First-principles data

Experimentally, C18H8N4O2 (C2/m) at ambient pressure has a volume of 10.04 Å³/atom (296 K, diffraction). With HSE06+D3(BJ), we obtain for C18H8N4O2 (C2/m) (at 4 GPa) a volume of 8.3 Å³/atom.
Calculations on orthorhombic C2H6Cl5SeTa (Cmc2_1, no. 36) (+1.12% [001]/[100] shear strain) with r2SCAN+D3(BJ) (remark: doubtful: the cell may not be fully relaxed) yield a hole mass (harmonic mean over directions) of 4.186 m_e, an energy relative to the unstrained cell of 0.028 meV/atom and a shear stress of 0.039 GPa.
With r2SCAN+D3(BJ), we obtain for GaGeS3 (P-31m) a density of 3.862 g/cm³, a mean distance to the nearest neighbour of 2.277 Å, a lattice constant a of 6.064 Å, a lattice constant c of 6.442 Å and a mean distance from the Ga site to its 6 nearest neighbours of 2.504 Å.
With hybrid DFT (HSE06), we obtain for rhombohedral PbBi2HfO6 (R3, no. 146) an onset of strong absorption (10 per μm) of 3.833 eV, a reflectance at 589 nm of 16.04 %, a refractive index at 589 nm of 2.336, an extinction coefficient at 589 nm of 0.000, a refractive index at 193 nm of 2.754 and an extinction coefficient at 193 nm of 1.411.